Calculated properties

Within r2SCAN meta-GGA, ZrTiVS$_{6}$ (P3m1) is found to have a density of states within about 0.2 eV of the Fermi level of 0.207 states/eV per atom, a spin polarisation near the Fermi level of 87.99 % and a largest spin moment on one atom of 1.246 μB.

Zr3Au2Cd (P4/mmm) was studied in DFT (PBEsol), where its density of states within about 0.2 eV of the Fermi level equals 0.918 states/eV per atom, its Drude plasma energy (mean over directions) equals 6.014 eV, its Drude plasma energy (in the basal plane) equals 6.601 eV, its Drude plasma energy (along c) equals 4.623 eV, its resistivity times mean free path, ρλ (mean over directions) equals 7.761 10⁻¹⁶ Ω m² and its resistivity times mean free path, ρλ (in the basal plane) equals 6.406 10⁻¹⁶ Ω m².

Within r2SCAN meta-GGA, CaAgLaGa (F$\bar{4}$3m) is found to have a density of states within about 0.2 eV of the Fermi level of 0.601 states/eV per atom, a mean Fermi velocity of 4.660 10⁵ m/s, a Drude plasma energy (mean over directions) of 4.222 eV and a resistivity times mean free path, ρλ (mean over directions) of 14.80 10⁻¹⁶ Ω m².

Within MS-PBEl, La2PdCuGe2 (P-6m2) (+2.4% uniaxial strain along [1-100], other dimensions held) is found to have a density of states within about 0.2 eV of the Fermi level of 0.592 states/eV per atom.

Within PBEsol+SOC, Ba$_{2}$Cu$_{2}$In (Immm) is found to have a density of states within about 0.2 eV of the Fermi level of 0.663 states/eV per atom.

fcc Ir (Fm-3m) (-0.75% uniaxial strain along [111]) was studied in r2SCAN meta-GGA, where its density of states within about 0.2 eV of the Fermi level equals 0.885 states/eV per atom, its mean Fermi velocity equals 8.125 10⁵ m/s, its Drude plasma energy (mean over directions) equals 10.81 eV, its Drude plasma energy (in the basal plane) equals 10.81 eV, its Drude plasma energy (along c) equals 10.82 eV and its resistivity times mean free path, ρλ (mean over directions) equals 3.730 10⁻¹⁶ Ω m². Experiment gives Ir (Fm-3m) a product of resistivity and mean free path of 3.8 10⁻¹⁶ Ω m² (film, 295 K, by Fuchs' model, Fuchs-Sondheimer fit of resistivity against thickness).

Zr$_{2}$N$_{2}$Te (P6$_{3}$/mmc) (+2% isotropic strain within the (0001) plane) was studied in r2SCAN+rVV10, where its density of states within about 0.2 eV of the Fermi level equals 0.066 states/eV per atom, its energy relative to the unstrained cell equals 11.45 meV/atom and its mean in-plane stress, positive in tension equals 5.305 GPa.

Within DFT-LDA, In$_{5}$PAs$_{2}$Sb$_{2}$ (C2/m) is found to have a density of states within about 0.2 eV of the Fermi level of 0.532 states/eV per atom.

SiSbTe3 (P21/m) was studied in HSE12+SOC (remark: doubtful), where its density of states within about 0.2 eV of the Fermi level equals 0.355 states/eV per atom.

NbRu3Al2 (Cmmm) was studied in DFT-LDA, where its density of states within about 0.2 eV of the Fermi level equals 0.364 states/eV per atom.

TiNbCAs (P6$_{3}$mc) was studied in HSE06 hybrid DFT, where its density of states within about 0.2 eV of the Fermi level equals 0.191 states/eV per atom.

Within r2SCAN meta-GGA, TaTiGe (Fmmm) is found to have a density of states within about 0.2 eV of the Fermi level of 0.575 states/eV per atom, a Drude plasma energy (mean over directions) of 3.731 eV and a resistivity times mean free path, ρλ (mean over directions) of 14.27 10⁻¹⁶ Ω m².

Within DFT-LDA, Ta$_{3}$Mo$_{4}$ (R3m) is found to have a density of states within about 0.2 eV of the Fermi level of 0.526 states/eV per atom.

Within r2SCAN meta-GGA, Mo$_{2}$CuRh (I4/mmm) is found to have a density of states within about 0.2 eV of the Fermi level of 1.073 states/eV per atom, a mean Fermi velocity of 3.451 10⁵ m/s, a Drude plasma energy (mean over directions) of 5.593 eV, a Drude plasma energy (in the basal plane) of 5.987 eV, a Drude plasma energy (along c) of 4.708 eV and a resistivity times mean free path, ρλ (mean over directions) of 7.034 10⁻¹⁶ Ω m².

Within WC, MgLaAgSi$_{2}$ (I$\bar{4}$m2) is found to have a density of states within about 0.2 eV of the Fermi level of 0.487 states/eV per atom.

Within optPBE-vdW, CaPtZn$_{2}$ (P4/mmm) is found to have a density of states within about 0.2 eV of the Fermi level of 0.401 states/eV per atom, a shear modulus (Hill average) of 23.70 GPa, a Young's modulus (Hill average) of 63.54 GPa, an elastic constant C11 of 97.34 GPa, an elastic constant C12 of 65.31 GPa and an elastic constant C13 of 46.05 GPa.